[PBE] InAlP2 (P-4m2): single-crystal elastic constant C33 = 103.5 GPa, single-crystal elastic constant C44 = 49.57 GPa, Poisson's ratio (Voigt–Reuss–Hill average) = 0.272, calculated Vickers hardness (empirical relation) = 5.786 GPa, polycrystalline longitudinal elastic wave velocity v_l = 5.820 km/s, transverse wave speed c_T in a polycrystalline solid = 3.257 km/s
[PET-MAD-S 1.6 (machine-learned potential)] Ga2AlAs3 (I-4m2), (001) biaxial strain, ε = +2%: volume per atom = 23.3 A^3/atom
[PBE+U] Li2O (Pn-3m) (remark: doubtful: the cell is unstable against strain in DFT): single-crystal elastic constant C11 = 46.43 GPa, single-crystal elastic constant C12 = 53.25 GPa, single-crystal elastic constant C44 = 33.22 GPa
[r²SCAN+rVV10] TiTaMo (Imma) (remark: doubtful: it includes the strain energy of another functional's geometry): formation energy per atom = -0.06 eV/atom
[PBEsol] In2PSb (P4/mmm): formation energy per atom = 0.09 eV/atom
[HSE06@PBE] tetragonal GeO2: calculated min. direct gap = 2.956 eV [experiment: band gap 4.68 eV (rutile, 10 K, optical absorption)]
[PBE] chalcopyrite BeSiN2: density = 3.190 g/cm³, mean NN distance = 1.760 Å, lattice parameter along the a axis = 4.074 Å, unit cell dimension c = 8.167 Å, minimum distance from Be to any other atom = 1.776 Å [experiment: BeSiN2 (wurtzite, P63mc): density 3.24 g/cm³ (calculated from lattice parameters, X-ray)]
[PBEsol] TiW (Cmmm), +2% biaxial strain in (001), no Poisson relaxation (remark: without LO-TO splitting): highest Γ-point phonon frequency = 217 cm⁻¹
[r2SCAN] Pb3Si5 (Pmm2), -2% biaxial strain in the (001) plane: volume per atom = 26.5 A^3/atom
[PBEsol] monoclinic LiYO2, uniaxially strained by -1.2% along [010]: volume per atom = 12.7 A^3/atom [experiment: unstrained LiYO2 (P21/c): volume 12.87 Å³/atom (diffraction)]
[r2SCAN] K4MgNi3F12 (Im-3m): magnetic moment per atom = 0.10 μB per atom
[rev-vdW-DF2] In2B2N3Sb (Cm): formation energy per atom = 0.08 eV/atom
[PBEsol] BiRuFe2O6 (R3), (0001) biaxial strain, ε = +1% (remark: doubtful): magnetic moment per atom = 0.10 μB per atom
[r2SCAN] GeSi2O6 (C2), (001) biaxial strain, ε = +2%: electron effective mass = 0.52 m_0
[PET-OMat-S (machine-learned potential)] CaMgFe4O8 (R3m): K_0 = 142 GPa
[r²SCAN+D3(BJ)] NbSnS4 (P-6m2): density of states within about 0.2 eV of the Fermi energy = 0.604 states/eV per atom
[PBE+U] Li4Cr3Ni3O12 (F222): lattice parameter along the a axis = 5.637 Å, length of lattice vector b = 8.825 Å, unit cell dimension c = 16.73 Å
[SCAN] Ba2NbTiO6 (P4/mmm), -1% biaxial strain in the (110) plane: density of states within about 0.2 eV of the Fermi energy = 0.201 states/eV per atom
[r2SCAN] PtCo3Ge2Si2 (Pm): volume per atom = 13.0 A^3/atom
[PBE] In3Ga2AlN6 (Cm), at 12 GPa: maximum first-shell bond length around aluminum = 1.955 Å, ΔV/V_0 = -6.864 %
[PET-OMAD-S (machine-learned potential)] MgCdHf2O6 (R3): volume per atom = 12.1 A^3/atom
[PBE] Mo2Ru2CP3 (P3m1), (0001) biaxial strain, ε = +0.75%: density of states within about 0.2 eV of the Fermi energy = 0.649 states/eV per atom, strain energy = 1.465 meV/atom, mean in-plane stress σ_∥ (positive = tensile) = 2.501 GPa
[LDA] CoAg (P-6m2): density of states within about 0.2 eV of the Fermi energy = 1.339 states/eV per atom, average band velocity magnitude at E_F = 2.699 10⁵ m/s, electron spin polarization in an energy window around E_F = -76.44 %, maximum local spin moment = 1.681 μB
[PBE] Ba2ZrTiO6 (Amm2), +1% [100] uniaxial strain, lateral dimensions fixed: mean NN distance = 2.149 Å, shortest Ti–neighbor distance in the first coordination shell = 1.840 Å, maximum first-shell bond length around titanium = 1.994 Å